crystal & space group & case & theory & result & expt. \\
\hline
LiOH & P4/nmm & compare: structure & RPBE & RPBE equilibrium volume 11.91 Å³/atom; ΔE$_{f}$ (RPBE) -1.469 eV per atom & volume 9.08 Å³/atom (diffraction), formation enthalpy -487.2 kJ/mol (tetragonal, 298 K) \\
KCN & R3m, rhombohedral & compare: mixture & RPBE & RPBE equilibrium volume 23.28 Å³/atom; ΔE$_{f}$ (RPBE) -0.227 eV per atom & KCN (Fm-3m): formation enthalpy -113 kJ/mol (298 K) \\
YRhGe & Pnma & compare: elements & RPBE & RPBE equilibrium volume 19.40 Å³/atom; ΔE$_{f}$ (RPBE) -0.960 eV per atom & - \\
LiFe5O8 & F-43m & compare: structure & RPBE & RPBE equilibrium volume 11.03 Å³/atom; ΔE$_{f}$ (RPBE) -1.198 eV per atom; RPBE max. site moment 3.70 μB & LiFe5O8 (P4332): volume 10.32 Å³/atom (diffraction) \\
CsRb4F5 & C2/m & compare: mixture & RPBE & RPBE equilibrium volume 29.75 Å³/atom; ΔE$_{f}$ (RPBE) -2.536 eV per atom & - \\
Co$_{2}$TaAl & Fm$\bar{3}$m, cubic & compare: mixture & RPBE & RPBE equilibrium volume 13.48 Å³/atom; ΔE$_{f}$ (RPBE) -0.463 eV per atom; RPBE max. site moment 1.06 μB & - \\
CaSe·2H$_{2}$O & P4mm, tetragonal & compare: mixture & RPBE & RPBE equilibrium volume 12.14 Å³/atom; ΔE$_{f}$ (RPBE) -1.096 eV per atom & - \\
Cs$_{3}$Zr$_{2}$Cl$_{9}$ & R$\bar{3}$c, rhombohedral & compare: mixture & RPBE & RPBE equilibrium volume 38.76 Å³/atom; ΔE$_{f}$ (RPBE) -1.912 eV per atom & - \\
Ra2GdBiO6 & Fm-3m & compare: elements & RPBE & RPBE equilibrium volume 17.62 Å³/atom; ΔE$_{f}$ (RPBE) -2.151 eV per atom; RPBE max. site moment 6.78 μB & - \\
LiCu$_{2}$Si & Fm$\bar{3}$m, cubic & compare: elements & RPBE & RPBE equilibrium volume 12.35 Å³/atom; ΔE$_{f}$ (RPBE) -0.205 eV per atom & volume 12.04 Å³/atom (diffraction) \\
sudburyite (PdSb) & P6$_{3}$/mmc, hexagonal & compare: mixture & RPBE & RPBE equilibrium volume 21.67 Å³/atom; ΔE$_{f}$ (RPBE) -0.408 eV per atom & volume 20.10 Å³/atom (diffraction) \\
Rb$_{2}$CaH$_{4}$ & I4/mmm, tetragonal & compare: mixture & RPBE & RPBE equilibrium volume 23.07 Å³/atom; ΔE$_{f}$ (RPBE) -0.269 eV per atom & volume 21.57 Å³/atom (diffraction) \\
L12 La3In & Pm-3m & compare: elements & RPBE & RPBE equilibrium volume 34.08 Å³/atom; ΔE$_{f}$ (RPBE) -0.285 eV per atom; RPBE max. site moment 0.00 μB & volume 32.88 Å³/atom (diffraction) \\
Pd$_{2}$CuSn & Fm$\bar{3}$m, cubic & compare: mixture & RPBE & RPBE equilibrium volume 16.30 Å³/atom; ΔE$_{f}$ (RPBE) -0.370 eV per atom & - \\
Cs$_{3}$MnF$_{5}$ & P4/mmm, tetragonal & compare: mixture & RPBE & RPBE equilibrium volume 24.61 Å³/atom; ΔE$_{f}$ (RPBE) -2.527 eV per atom; RPBE max. site moment 4.18 μB & - \\
C15 LaPt$_{2}$ & - & compare: elements & RPBE & RPBE equilibrium volume 20.69 Å³/atom; ΔE$_{f}$ (RPBE) -1.060 eV per atom & volume 19.58 Å³/atom (diffraction) \\
RbOH·2H2O & P4mm & compare: elements & RPBE & RPBE equilibrium volume 12.44 Å³/atom; ΔE$_{f}$ (RPBE) -1.057 eV per atom & RbOH(H2O)2 (phase not stated): formation enthalpy -251.73 kcal/mol (single crystal, 298 K) \\
Li$_{2}$AgF$_{6}$ & P4$_{2}$/mnm, tetragonal & compare: mixture & RPBE & RPBE equilibrium volume 12.98 Å³/atom; ΔE$_{f}$ (RPBE) -1.731 eV per atom; RPBE max. site moment 0.32 μB & - \\
Li$_{2}$CdCl$_{4}$ & P2$_{1}$/m, monoclinic & compare: mixture & RPBE & RPBE equilibrium volume 25.46 Å³/atom; ΔE$_{f}$ (RPBE) -1.465 eV per atom & - \\
CaCu$_{2}$S$_{2}$ & I4$_{1}$/amd, tetragonal & compare: structure & RPBE & RPBE equilibrium volume 21.25 Å³/atom; ΔE$_{f}$ (RPBE) -0.876 eV per atom & - \\
Na2Si3O7 & C2/c & compare: mixture & RPBE & RPBE equilibrium volume 10.92 Å³/atom; ΔE$_{f}$ (RPBE) -2.312 eV per atom & - \\
YTaN2 & P63/mmc & compare: mixture & RPBE & RPBE equilibrium volume 12.38 Å³/atom; ΔE$_{f}$ (RPBE) -1.244 eV per atom & - \\
Na$_{3}$InThO$_{5}$ & Cm, monoclinic & compare: mixture & RPBE & RPBE equilibrium volume 14.81 Å³/atom; ΔE$_{f}$ (RPBE) -2.031 eV per atom & - \\
Sr(OH)F·H$_{2}$O & Pmc2$_{1}$, orthorhombic & compare: mixture & RPBE & RPBE equilibrium volume 11.34 Å³/atom; ΔE$_{f}$ (RPBE) -1.790 eV per atom & - \\
Bi$_{3}$ThO$_{4}$F$_{5}$ & P2$_{1}$/m, monoclinic & compare: mixture & RPBE & RPBE equilibrium volume 17.17 Å³/atom; ΔE$_{f}$ (RPBE) -2.336 eV per atom & - \\
CrB-type YSi & - & compare: elements & RPBE & RPBE equilibrium volume 22.17 Å³/atom; ΔE$_{f}$ (RPBE) -0.830 eV per atom & formation enthalpy -135 kJ/mol (298 K) \\
Mg$_{3}$BeSe$_{4}$ & I$\bar{4}$2m, tetragonal & compare: mixture & RPBE & RPBE equilibrium volume 24.97 Å³/atom; ΔE$_{f}$ (RPBE) -1.069 eV per atom & - \\
ZrCuSi$_{2}$ & P4/nmm, tetragonal & compare: mixture & RPBE & RPBE equilibrium volume 15.93 Å³/atom; ΔE$_{f}$ (RPBE) -0.507 eV per atom & - \\
CaNb$_{2}$N$_{2}$ & R$\bar{3}$m, rhombohedral & compare: mixture & RPBE & RPBE equilibrium volume 14.02 Å³/atom; ΔE$_{f}$ (RPBE) -0.802 eV per atom & - \\
Li$_{2}$CuRe$_{3}$O$_{12}$ & P$\bar{1}$, triclinic & compare: mixture & RPBE & RPBE equilibrium volume 36.16 Å³/atom; ΔE$_{f}$ (RPBE) -1.698 eV per atom & - \\
Co$_{4}$ZnAl$_{3}$ & Im$\bar{3}$m, cubic & compare: mixture & RPBE & RPBE equilibrium volume 11.94 Å³/atom; ΔE$_{f}$ (RPBE) -0.411 eV per atom & - \\
LiTl2LuF6 & Fm-3m & compare: mixture & RPBE & RPBE equilibrium volume 17.52 Å³/atom; ΔE$_{f}$ (RPBE) -2.826 eV per atom & - \\